Simulation summary

Formula; Space group; System; Method; Remark; Result; observed
Na₂MoCl₆; P3̄1m; -; HSE06 hybrid DFT; -; largest local magnetic moment (spin contribution) 1.713 Bohr magnetons; -
MnPtS₂O₈; C2/m; -; HSE06 hybrid DFT; -; largest local magnetic moment (spin contribution) 4.568 Bohr magnetons; -
Y₆IrO₁₂; R3̄; -; vdW-DF-cx; -; largest local magnetic moment (spin contribution) 1.484 Bohr magnetons; -
Pu₃Ga; Pm3̄m; (111) slab, 5.1 Å thick film; HSE06 hybrid DFT; "not the ground state; doubtful: differences from other cells or methods may come from unequal k-meshes, smearings or other settings"; largest local magnetic moment (spin contribution) 5.273 Bohr magnetons; -
V₂Se₃; P1̄; (010) slab, 13.2 Å thick film; HSE06 hybrid DFT; not the ground state; largest local magnetic moment (spin contribution) 2.360 Bohr magnetons; -
monoclinic aluminum orthoniobate; C2/m; Ir substituting for Nb (IrNb), doped with 25% iridium; HISS; doubtful: differences from other cells or methods may come from unequal k-meshes, smearings or other settings; largest local magnetic moment (spin contribution) 0.891 Bohr magnetons; -
manganese gallium oxide; C2/m; (010) slab, 7.5 Å thick film; vdW-DF-cx; not the ground state; largest local magnetic moment (spin contribution) 4.539 Bohr magnetons; -
HfZrV₂S₈; C2/m; two-dimensional crystal, thickness of 2 layers; HSE06+D3(BJ); -; largest local magnetic moment (spin contribution) 1.095 Bohr magnetons; -
Ba₃CaSr₂Fe₂O₁₂; P4̄; -; HSE06 hybrid DFT; -; largest local magnetic moment (spin contribution) 2.701 Bohr magnetons; -
PrTeCl; P4/nmm; -; PBEsol+SOC; -; "largest local magnetic moment (spin contribution) 1.930 Bohr magnetons; largest orbital moment magnitude on any atom 1.568 Bohr magnetons"; -
Cu₂NiO₃; Pmmn; (010) slab, 9.3 Å thick film; r2SCAN meta-GGA; "not the ground state; doubtful"; largest local magnetic moment (spin contribution) 1.400 Bohr magnetons; -
Rb2LiCrBr6; P-3m1; -; MS1; -; largest local magnetic moment (spin contribution) 2.956 Bohr magnetons; -
CaIrO₄; P2₁/c; (010) slab, 7.7 Å thick film; HSE06 hybrid DFT; doubtful; largest local magnetic moment (spin contribution) 0.901 Bohr magnetons; -
Bi2CuO4; P4/ncc; -; N12; not the ground state; largest local magnetic moment (spin contribution) 0.496 Bohr magnetons; ordered moment = 0.93 μB (for Cu, 1.5 K, neutron powder diffraction)
KFeSSe; P2; -; DFT-LDA; -; largest local magnetic moment (spin contribution) 3.111 Bohr magnetons; -
ScIn₂AlN₄; P2/m; Zn substituting for Al (ZnAl), site fraction 1/4; r2SCAN+D3(BJ); -; largest local magnetic moment (spin contribution) 0.090 Bohr magnetons; -
Rb2RuI6; Fm-3m; (111) surface, 6.4 Å film; WC; -; largest local magnetic moment (spin contribution) 1.399 Bohr magnetons; -
YbCr₂Si₂; I4/mmm; Lu substituting for Yb (LuYb), site fraction 1/5; DFT (PBEsol); -; largest local magnetic moment (spin contribution) 0.258 Bohr magnetons; -
monoclinic wolframite-type cupric tungstate; -; (010) slab, 11.0 Å thick film; r2SCAN meta-GGA; not the ground state; largest local magnetic moment (spin contribution) 0.709 Bohr magnetons; -
UCrO₄; P2₁/c; (001) slab, 10.7 Å thick film; PBEsol+U; -; largest local magnetic moment (spin contribution) 2.734 Bohr magnetons; -
Na4FeO3; Cc; neutral Na vacancy (site 4 of 4), 32-atom cell; HSE06 hybrid DFT; -; largest local magnetic moment (spin contribution) 3.398 Bohr magnetons; -
zircon-type thulium orthovanadate; -; (110) slab, 7.5 Å thick film; DFT (PBEsol); -; largest local magnetic moment (spin contribution) 1.872 Bohr magnetons; -
FePtO₃; Cmmm; -; HSE06 hybrid DFT; -; largest local magnetic moment (spin contribution) 3.716 Bohr magnetons; -
vacancy-ordered double perovskite rubidium hexabromotitanate(IV); -; neutral Rb vacancy defect (VRb), supercell size: 36 atoms; r2SCAN meta-GGA; -; largest local magnetic moment (spin contribution) 0.038 Bohr magnetons; -
Mg₂MnIBr₅; Cm; -; DFT-LDA; -; largest local magnetic moment (spin contribution) 4.249 Bohr magnetons; -
neptunium(III) iodide; Cmcm; two-dimensional crystal, thickness of 3 layers; rVV10+SOC; -; "largest local magnetic moment (spin contribution) 3.712 Bohr magnetons; largest orbital moment magnitude on any atom 3.068 Bohr magnetons"; -
neptunium(III) bromide; P6₃/m; -; LDA+U; -; largest local magnetic moment (spin contribution) 4.037 Bohr magnetons; -
MnHg₁₅S₁₆; I4̄3m; -; DFT (PBEsol); -; largest local magnetic moment (spin contribution) 4.027 Bohr magnetons; -
monoclinic sodium hexafluorovanadate(III); -; -; WC; -; largest local magnetic moment (spin contribution) 1.502 Bohr magnetons; -
MnCo₃Se₄; P4̄3m; -; HSE06 hybrid DFT; -; largest local magnetic moment (spin contribution) 4.376 Bohr magnetons; -
Ba₈AgAs₅; I4̄; Ge substituting for As (GeAs) (site 1 of 2), doped with 5% germanium; MS1; doubtful: differences from other cells or methods may come from unequal k-meshes, smearings or other settings; largest local magnetic moment (spin contribution) 0.256 Bohr magnetons; -
LiNbO3-type LiUO₃; -; -; vdW-DF2; -; largest local magnetic moment (spin contribution) 1.046 Bohr magnetons; -